{"formula": "Y6NiSi2", "sg": "P-62m", "xc": "OFR2", "E_f [eV atom⁻¹]": -0.45}
{"formula": "yttrium indium tin selenide (YIn₂SnSe₄)", "sg": "P2/m", "case": "neutral Se_Sn, 32-atom cell", "xc": "r2SCAN meta-GGA", "remark": "doubtful: the cell's symmetry or starting geometry may have kept it from a lower structure", "average outward displacement of the defect's nearest neighbors [Å]": 0.011, "max. displacement of host atoms [Å]": 0.455}
{"formula": "Ga-Mg-Bi compound Ga₂Mg₃Bi₃", "sg": "Fmmm", "xc": "BEEF-vdW", "bulk modulus K [GPa]": 38}
{"formula": "ZnGa₄As₄S", "sg": "R3m", "case": "(11-20)-oriented surface, 6.0 Å film", "xc": "HSE06 hybrid DFT", "calculated smallest valence-to-conduction band gap at the same k-point [eV]": 1.183}
{"formula": "Ti3SnC", "sg": "P4/mbm", "case": "(100) surface, 5.9 Å film", "xc": "DFT (PBEsol)", "N(E) within ~0.2 eV of EF [states/eV per atom]": 1.293}
{"formula": "Nb-Au compound NbAu₂", "sg": "P6/mmm", "case": "(10-10)-oriented surface, 8.0 Å film", "xc": "DFT-LDA", "remark": "doubtful: it includes the strain energy of another functional's geometry", "surface formation energy [J/m^2]": 2.38}
{"formula": "hafnium zirconium vanadium selenide (Hf₂ZrVSe₈)", "sg": "P2/m", "case": "neutral Vac_Hf (site 1 of 2), 24-atom cell", "xc": "rVV10", "N(E) within ~0.4 eV of EF [states/eV per atom]": 0.507, "spin polarisation near the Fermi level [%]": 16.50, "total spin moment ms of the cell [μB]": 0.296, "largest atomic spin magnetic moment [μB]": 0.391}
{"formula": "Mg5MnPt6", "sg": "Immm", "case": "(001) surface, 18.7 Å film", "xc": "DFT (PBEsol)", "work function φ [eV]": 4.11}
{"formula": "Al₂S₂Se", "sg": "C2/m", "xc": "r2SCAN+D3(BJ)", "mean nearest-neighbour (NN) distance of selenium for a coordination number of 4 [Å]": 2.598}
{"formula": "LiSr3IrO6", "sg": "R-3c", "case": "Fe substituting for Ir, 1 in 4", "xc": "r2SCAN+rVV10", "N(E) within ~0.4 eV of EF [states/eV per atom]": 0.274, "spin polarisation near the Fermi level [%]": -95.83, "total spin moment ms of the cell [μB]": 9, "largest atomic spin magnetic moment [μB]": 2.427}
{"formula": "Ir-Sn compound Ir₅Sn₇", "sg": "I4mm", "xc": "vdW-DF", "N(E) within ~0.4 eV of EF [states/eV per atom]": 0.396}
{"formula": "BaSbO₃", "sg": "C2/m", "xc": "DFT (PBEsol)", "calculated E_gap [eV]": 0.62, "expt.": "BaSbO3 (breathing-distorted cubic perovskite, Fm-3m): smallest direct gap = 2.54 eV (powder, 300 K, diffuse reflectance spectroscopy)"}
{"formula": "BaHfSe3", "sg": "Cmcm", "case": "(001) surface, 7.8 Å film", "xc": "HSE06 hybrid DFT", "surface formation energy [J/m^2]": 0.41}
{"formula": "strontium iridium oxide (Sr₅Ir₃O₁₂)", "sg": "P-62m", "case": "Mo_Ir, 1 in 6", "xc": "DFT (PBEsol)", "spin polarisation near the Fermi level [%]": -7.37, "total spin moment ms of the cell [μB]": 1.587, "largest atomic spin magnetic moment [μB]": 0.608}
{"formula": "CsRbLi2Br4", "sg": "Imm2", "xc": "DFT (PBEsol)", "volume per atom [Å3/atom]": 31.9}
{"formula": "B3 beryllium telluride", "case": "Pt_Be, 1 in 16", "xc": "r2SCAN meta-GGA", "lattice parameter a [Å]": 5.682, "mean dopant–neighbour distance over the 4 closest atoms [Å]": 2.612, "per-atom volume change ΔV/V0 [%]": 1.324}